* Mn₃Sn (space group P6₃/mmc): vdW-DF-C09 maximum site-projected spin moment 1.643 μB; vs expt.: ordered moment 3 μB (for Mn, by neutron diffraction)
* Y2Sc2AlN5 (space group R3m), C substituting for N (next to 3 Al and 3 Y), 20% C: r²SCAN maximum site-projected spin moment 0.409 μB